First-principles data

compound; space group; system; observed; method; remark; result
tetragonal Au₃InSb₂; I4/mmm; -; -; HSE06; -; lowest optical phonon at the zone centre (negative if imaginary) 15.30 cm⁻¹
tetragonal Cu₂GeS₄; I4̄2m; -; -; PBEsol; -; volume 19 Å³/atom
orthorhombic HfGe₃O₈; Cmmm; -; -; r²SCAN; -; elastic Debye temperature 659.0 K
α-tungsten(VI) oxide; P4/nmm; -3.6% (100) biaxial strain; unstrained WO3 (phase not stated): band gap = 2.8 eV (indirect, approximate); r²SCAN; doubtful: the cell's symmetry or starting geometry may have kept it from a lower structure; computed band gap 0.9 eV
GaAl3P2Sb2; P-4m2; -; -; rev-vdW-DF2; without LO-TO splitting; highest zone-center phonon frequency 395 cm-1
double perovskite barium manganese tungstate; -; -; ordered moment = 4.5 μB (for Mn, give or take 0.1, at 2 K, by neutron diffraction, on a powder); PBEsol; not the ground state; largest spin moment on one atom 4.160 μB
rhombohedral Cd₇STe₆; R3̄m; -; -; PBEsol; -; "elastic constant C44 30.04 GPa; Poisson's ratio (Hill average) 0.327; longitudinal speed of sound in a polycrystal 3.523 km/s; transverse speed of sound in a polycrystal 1.787 km/s; elastic Debye temperature 201.6 K"
tetragonal BeOsGe; I4mm; in the unit cell of BeOsSi; -; PBEsol; -; computed smallest direct gap 1.440 eV
rhombohedral CoZnSn₂O₆; R3; -; -; AM05; -; "density of states within about 0.2 eV of the Fermi level 0.661 states/eV per atom; spin polarisation near the Fermi level -98.90 %; largest spin moment on one atom 2.560 μB"
monoclinic Ag₂SiS₃; Cc; ε_[010] = -1%, uniaxial; -; MS0; -; "energy relative to the unstrained cell 0.463 meV/atom; uniaxial stress, positive in tension -0.636 GPa"
hexagonal SnMoTe₄; P6̄m2; -; -; HSE06; doubtful: it includes the strain energy of another functional's geometry; formation energy 0.0 eV/atom
tetragonal Nb₃B₂; P4/mbm; in the unit cell of V₃B₂; -; SOGGA; -; density of states within about 0.2 eV of the Fermi level 0.228 states/eV per atom